First-principles data

[r2SCAN] YNbO₄ [No. 14]: theoretical direct gap E_g,dir = 2.577 eV; vs lab value: YNbO4 (monoclinic fergusonite, C2/c): band gap = 4.55 eV (powder, UV-vis diffuse reflectance)
[PBEsol] Sr₂ZnTeO₆ [No. 12], (001) biaxial strain, ε = -0.75%: theoretical direct gap E_g,dir = 1.739 eV; vs lab value: unstrained Sr2ZnTeO6 (C2/m): band gap = 4.14 eV (powder, 298 K, diffuse reflectance)
[HSE06] CsBe₂BO₃F₂ [No. 155]: theoretical direct gap E_g,dir = 7.669 eV; vs lab value: optical gap = 8.23 eV (UV absorption edge)
[AM05] Sr2BiNbO6 [Pmm2]: theoretical direct gap E_g,dir = 2.063 eV
[PBEsol0] InGa₃As₄ [No. 115]: theoretical direct gap E_g,dir = 1.491 eV; vs lab value: In0.25Ga0.75As (alloy, F-43m): band gap = 1.18 eV (film, strained on GaAs, optical measurement)
[HSE03] LaScO₃ [No. 62], fixed LaLuO₃ cell: theoretical direct gap E_g,dir = 5.419 eV; vs lab value: unstrained LaScO3 (Pnma): band gap = 6.0 eV (onset of optical conductivity)
[PBEsol] ScGaAl₂N₄ [No. 6], ε = +2.25% along [010], all other strain components zero: theoretical direct gap E_g,dir = 2.951 eV
[LAK] NiCO₃ [No. 167]: theoretical direct gap E_g,dir = 3.368 eV